TaAlSi in P21/m; r²SCAN; min. Al–1NN distance: 2.587 angstrom; maximum distance from Al to its first-shell neighbors: 3.141 angstrom
Lu2SSe2 in C2/m, Immm atomic arrangement; DD-RSH-CAM; calculated energy band gap: 2.07 eV
TlSbSeTe in R3m; B3PW91; calculated minimum vertical band gap: 0.765 eV
bixbyite-type Ni2O3; HSE (remark: doubtful: the run may have ended in a false, metastable or unconverged electronic or spin state); calculated energy band gap: 0.00 eV
Rb2PbTe2 in Ibam, -0.75% biaxial strain in the (001) plane; ωB97X; calculated minimum vertical band gap: 5.523 eV
Mg3Al2P4 in C2/c; r²SCAN; mean first-shell distance at the Mg site: 2.996 angstrom
Ti2Co3Rh3 in R-3m; rMS-RPBEl; DOS near E_F (about ±0.2 eV): 0.903 states/eV per atom
CaRu2BSi2 in P4/mmm; GGA-PBEsol; heat of formation: -0.57 eV/atom
InBr in Fm-3m; HSE; calculated energy band gap: 1.93 eV [experiment: InBr (Cmcm): band gap = 2.13 eV (an indirect exciton gap, at 2 K, by wavelength-modulated absorption, on a single crystal)]
GaSb3S3Te3 in Pm, -1.5% uniaxial strain along [010]; r²SCAN+D3(BJ); maximum distance from Te to its first-shell neighbors: 3.475 angstrom; mean ε_trans: 0.513 %
Mn7Ni in Pmmm, (001) plane strained biaxially by +3%; r²SCAN (remark: doubtful); total magnetic moment per atom: 0.50 μB per atom
Li2Ba2AsBi in Amm2; vdW-DF-C09; electron effective mass: 0.29 m0
HfHgS2 in R-3m; vdW-DF-cx; atomic volume: 22.6 Å3/atom
InMnGaCl6 in P312, FM state; GGA-PBEsol; unit cell dimension a: 6.333 angstrom; c-axis lattice parameter: 6.858 angstrom; crystallographic density D_x: 3.152 g/cc; mean NN distance: 2.476 angstrom
Cs2NiF4 in I4/mmm; r²SCAN+rVV10; atomic volume: 17.9 Å3/atom
TaVW2 in Fm-3m; RPA@r²SCAN; heat of formation: -0.04 eV/atom
Ag4Mg5Ga in P4/mmm; GGA-PBEsol; DOS near E_F (about ±0.2 eV): 0.310 states/eV per atom
KLiZnS2 in I-4m2; HSE; calculated energy band gap: 3.63 eV
Sc2Hf2CoIrCu2 in P-4m2; r²SCAN; atomic volume: 16.4 Å3/atom
Nb3Ru in Pm-3n, uniaxial strain ε = +0.5% along [111]; r²SCAN+rVV10; DOS near E_F (about ±0.2 eV): 0.663 states/eV per atom; total energy per atom referenced to zero strain: 0.215 meV per atom; uniaxial stress σ (positive in tension): 0.826 GPa
MoCl6 in P-31m, under 1 GPa; HSE06+D3; electron effective mass: 1.06 m0
CsPbCO3H in P-6m2; r²SCAN (remark: doubtful); electron effective mass: 0.19 m0
Zr2CoSi2 in C2/m, uniaxial strain ε = -1.5% along [001]; SevenNet-0 (machine-learned potential); total energy per atom referenced to zero strain: 1.633 meV per atom; uniaxial stress σ (positive in tension): -2.191 GPa
Ti4O5 in I4/m, (100) plane strained biaxially by -1%; PET-OMat-S (machine-learned potential); total energy per atom referenced to zero strain: 1.942 meV per atom; average in-plane stress (tensile positive): -2.841 GPa
MoRu2 in C2/m; PET-OMat-S (machine-learned potential); atomic volume: 14.4 Å3/atom
CsRbMgCrH6 in P3m1, FM state; HSE (remark: doubtful: it includes the strain energy of another functional's geometry); heat of formation: -0.23 eV/atom
Pt2NiAl4 in R-3m; DFT-LDA; heat of formation: -0.89 eV/atom
CrZn3 in I4/mmm, ferromagnetic (100) sheets with alternating magnetization; r²SCAN; atomic volume: 14.4 Å3/atom
Nb2Fe3Co in P63/mmc, under 12 GPa; PBEsol+SOC; DOS near E_F (about ±0.4 eV): 1.269 states/eV per atom; largest local spin magnetic moment μ_spin: 0.780 μB; maximum absolute m_orb over all atomic sites: 0.018 μB
Ge4Si5C3 in Pm; HSE; atomic volume: 15.9 Å3/atom
Na2ThAs2 in P-3m1; HSE; heat of formation: -1.00 eV/atom
Ba2TiTaO6 in Fm-3m, under 3 GPa; r²SCAN-L; atomic volume: 13.1 Å3/atom